Computed values

Within DFT (LDA), monoclinic zirconia [P2₁/c] is found to have a calculated width of the largest electronic gap close to EF of 3.462 eV and a calculated E_LUMO − E_HOMO of 3.462 eV. As measured, ZrO2 (P21/c) has a band gap of 5.5 eV.
Substitutional P on the Si site (site 3 of 5) in ordered Si₀.₅Ge₀.₂Sn₀.₃ [R3m] (20% P) was studied in revPBE (remark: doubtful), where its electronic density of states near the Fermi level (within about 0.4 eV) equals 0.164 states/eV per atom.
The (001) surface of NiB [Cmcm] (7.5 Å film) was studied in r2SCAN+rVV10, where its work function φ equals 5.24 eV.
Within DFT-PBEsol, a (0001)-oriented surface of epsilon-indium sulfide (11.7 Å film) is found to have an ionization potential of 6.76 eV.
A (11-20)-oriented surface of ZrWC₂ [P-6m2] (7.6 Å film) was studied in DFT-r2SCAN (remark: doubtful: it includes the strain energy of another functional's geometry), where its surface energy γ equals 2.57 J/m².
Within r2SCAN+D3(BJ), the (11-20) surface of wurtzite InSb [P63mc] (9.2 Å film) (remark: doubtful: it includes the strain energy of another functional's geometry) is found to have a surface energy γ of 0.49 J/m².
Neutral H in an interstitial position in Pt₃S₂Se₄ [P-3m1] (36-atom cell, from the pure elements) was studied in DFT-PBE (remark: doubtful: it includes the strain energy of another functional's geometry), where its formation enthalpy equals 0.74 eV.
M-type lutetium tantalate was studied in HSE06@PBE, where its calculated Eg equals 5.96 eV.
A neutral S interstitial in Na₂H₆SeSO₁₀ [P1] (40-atom cell) was studied in DFT-PBEsol, where its largest host-atom relaxation distance equals 1.136 angstrom.
A (110)-oriented surface of HfTaC₂ [P4/mmm] (6.8 Å film) was studied in DFT (LDA), where its surface energy γ equals 2.03 J/m².
Within DFT-PBEsol, Ir₃Pd [Pm-3m] is found to have an electronic density of states near the Fermi level (within about 0.4 eV) of 1.412 states/eV per atom, a Voigt–Reuss–Hill shear modulus of 159.0 GPa, a modulus of elasticity (Hill average) of 412.5 GPa, a highest Gamma-point phonon wavenumber of the calculated cell of 215.7 1/cm, a direction-averaged Drude plasma frequency of 8.384 eV and a direction-averaged resistivity scaling figure of merit (ρ0λ) of 3.673 10⁻¹⁶ Ω m².
Substitutional N on the C site (site 1 of 3) in Ta₄C₃ [R3m] (1 in 12) was studied in DFT-PBE, where its a-axis length equals 3.130 angstrom, its lattice parameter c equals 30.67 angstrom, its average distance from the dopant site to its 6 nearest neighbors equals 2.209 angstrom and its ΔV/V (per-atom volumes) equals -0.323 %.
A neutral O interstitial in Hf₄SnGeSi₂O₁₆ [P-4m2] (24-atom cell, from the pure elements) was studied in DFT (LDA) (remark: doubtful: it includes the strain energy of another functional's geometry), where its formation enthalpy equals 1.19 eV.
The (010) surface of TaNbW2O8 [Cmm2] (3.5 Å film) was studied in DFT-r2SCAN (remark: doubtful: the gap is so narrow that the bands may be crossed or inverted), where its calculated Eg^dir equals 0.245 eV.
Within DFT-PBEsol, a (11-20)-oriented surface of GaAlAsSb [R3m] (8.4 Å film) is found to have an electron affinity of 4.14 eV.
Within PET-MAD-S 1.6 (machine-learned potential), substitutional S on the Se site (site 1 of 3) in ordered HfSe₁.₅Te₀.₅ [P3m1] (1 in 12) (remark: doubtful: it includes the strain energy of another functional's geometry) is found to have a ΔE_sub of -0.34 eV.